cubic indium phosphide [No. 216] was studied in GGA-PBE, where its mean atomic volume equals 26.4 Å³/atom. Measurements on it find a volume of 25.27 Å³/atom (diffraction). A (010) slab of Mg$_{2}$CdO$_{3}$ [No. 71] (t$_{film}$ = 4.5 Å) was studied in revPBE, where its computed lowest direct bandgap equals 1.801 eV. A free-standing 2D crystal of PtSe$_{2}$ (platinum diselenide) was studied in HSE06@PBE, where its IP equals 6.08 eV. Within PBE+D3(BJ), Bi substituting for Se (site 4 of 6) in MoWSe3Te [P3m1] (1 in 18) is found to have a unit cell dimension a of 3.325 Å, a lattice constant c of 26.26 Å, an average distance from the dopant site to its 3 nearest neighbors of 2.876 Å and a volumetric strain based on volume per atom of 1.048 %. Within PET-MAD-S 1.6 (machine-learned potential), a (10$\bar{1}$0) slab of W$_{2}$AlN [No. 194] (t$_{film}$ = 9.8 Å) is found to have a specific surface energy of 2.74 J m⁻². Within GGA-PBE, CdZnSeTe [No. 25] is found to have a unit cell dimension a of 4.339 Å, a unit cell dimension b of 4.384 Å and a lattice constant c of 6.219 Å. Within TPSS, the (100) surface of RuAl2 [I4/mmm] (9.5 Å film) is found to have a workfunction of 4.24 eV. Within optB88-vdW, a (11$\bar{2}$0) slab of AuGaTe$_{2}$ [No. 156] (t$_{film}$ = 4.4 Å) is found to have a computed lowest direct bandgap of 1.846 eV. Within GGA-PBEsol, a neutral beryllium antisite on the sulfur site (Be$_\text{S}$) (next to 3 Be and 1 Zn) in BeZnS$_{2}$ [No. 156] (36-atom supercell at -3% (0001) epitaxial strain) (remark: doubtful: a missing or small moment may come from starting with too little spin, or none) is found to have a net magnetic moment of the simulation cell (spin only) of 0.000 μB and a largest local magnetic moment (spin contribution) of 0.000 μB. A (10$\bar{1}$0) slab of hexagonal zinc selenide (t$_{film}$ = 10.4 Å) was studied in MACE-MPA-0 (machine-learned potential), where its specific surface energy equals 0.29 J m⁻². Experimentally, ZnSe (F-43m) has a surface energy of 0.6 J/m² ((110) face, fracture energy, fracture experiments). A neutral Pd vacancy in Pd3Zn [P63/mmc] (24-atom cell) was studied in GGA-PBE (remark: doubtful), where its average DOS within approximately ±0.4 eV of the Fermi level equals 0.793 states/eV per atom. A (100) slab of GeSiO$_{4}$ [No. 31] (t$_{film}$ = 7.0 Å) was studied in PBE+D3(BJ), where its IP equals 6.97 eV.